[SevenNet-0 (machine-learned potential)] wolframite-type MnMoO4: volume per atom = 12.0 Å^3/atom; vs measured: MnMoO4 (C2/m): volume 14.23 Å³/atom (diffraction)
[PET-MAD-S 1.6 (machine-learned potential)] Si1 Zr2 (#129): volume per atom = 19.8 Å^3/atom; vs measured: Si1 Zr2 (I4/mcm): volume 19.39 Å³/atom (diffraction)